We ran HSE06+D3 on ordered W0.5Mo0.5SeS [P-6m2, #187] and found that its magnetic moment per atom is 0.00 μ_B/atom. When C54 NbSi2 [Fddd] is calculated with PBEsol, the magnetic moment per atom is 0.00 μ_B/atom. When lithium hafnium nitride (Li2HfN2) [P-3m1, #164] is calculated with optB86b-vdW, the volume is 9.9 Å³ per atom. When InP (F-43m) is measured, the formation enthalpy is -88.7 kJ/mol (298 K). When zinc-blende InP [F-43m] is calculated with r²SCAN, the E_f is -0.37 eV/atom. We ran PBEsol on intermetallic Mg6RhCd2 [P-62m, #189] and found that its electrical resistivity of a square nanowire 8 nm wide at room temperature is 22.7 μΩ·cm. We ran r²SCAN on scandium tungsten carbide (ScWC2) [R-3m, #166] and found that its hyperbolic window width ΔE is 0.00 eV, its CIELAB chroma is 1, its lightness in CIE L*a*b* colour space is 71, its a* is 0.00, its b* value is -1 and its minimum ħω_p over polarizations is 4.98 eV. When cesium silver iodide (Cs2Ag3I7) [Pm, #6] (gap: HSE06, wavelength: 589, thickness: 500) is calculated with an independent-particle absorption spectrum with spin-orbit coupling (r²SCAN, with HSE06's shift), the calculated absorption onset offset E_onset − Eg including SOC is 0.17 eV, the SOC-included refractive index at a wavelength of 589 nm is 3.42 and the SOC-included refractive-index anisotropy Δn at 589 nm is 3.236. When LiGe2N3 [Cmc21] is calculated with r²SCAN+rVV10 with independent particles and HSE06's gap, at 589 nm, the optical birefringence at λ = 589 nm (provided ħω is below the direct bandgap) is 0.030 and the refractive index n at 589 nm (below the direct band gap) is 2.17. Measurements on NaAsSe2 (Pc) find a band gap of 1.75 eV (powder, optical absorption edge). We ran HSE06 on NaAsSe2 [Pm, #6] and found that its calculated smallest direct gap is 0.73 eV. When intermetallic LiMgRh3Zn [P-6, #174] is calculated with r²SCAN, the E_f is -0.30 eV/atom. We ran r²SCAN on thorium beryllium germanide (ThBeGe) [P63/mmc, #194] and found that its r2SCAN square-wire resistivity ρ (w = 8 nm, T = 300 K) is 47.0 μΩ·cm. We ran r²SCAN+U on chromium uranium oxide (Cr2UO6) [P-31m, #162] and found that its E_f is -2.73 eV/atom. When GeSiBr [P-3m1] is calculated with r²SCAN, the electron effective mass for density of states calculations is 1.11 mₑ, the smallest principal value of the conduction-band effective mass tensor is 0.17 mₑ, the maximum directional electron effective mass is 15.25 mₑ, the interband spacing to the next-higher band at the electron band edge is 0.51 eV, the valence-band DOS effective mass is 1.26 mₑ and the hole effective mass in the lightest direction is 0.39 mₑ. When Li4PCl [I41/a, #88] is calculated with r²SCAN, the crystal density is 1.47 g/cc, the E_compound − E_competing phases is 60 meV per atom and the cohesive energy per atom is 3.00 eV/atom. We ran r²SCAN, from the optical spectrum on cesium cadmium carbide (Cs4CdC16) [P-3m1, #164] and found that its Drude plasma frequency is 2.33 eV. When Nb3Re3Si2C [P-62m] is calculated with r²SCAN, the magnetic moment per atom is 0.00 μ_B/atom.